Computed values

Within PBEsol, In12P6As3Bi2Sb [P1] is found to have a volume per atom of 28.7 A^3/atom.

molybdenum disulfide [Cm] was studied in GFN1-xTB (tight binding) (remark: doubtful: it relaxed to a cell whose proportions differ from the given one's by over 8%), where its volume per atom equals 17.8 A^3/atom. In experiments on MoS2 (R3m), the volume is 17.61 Å³/atom (diffraction).

Within LDA, SiC3 [P-4m2] is found to have a volume per atom of 7.7 A^3/atom.

Within PBE+D3(BJ), Sb2S3 [C2/m] is found to have a volume per atom of 23.8 A^3/atom. As measured, Sb2S3 (Pnma) has a volume of 24.22 Å³/atom (128 K, diffraction).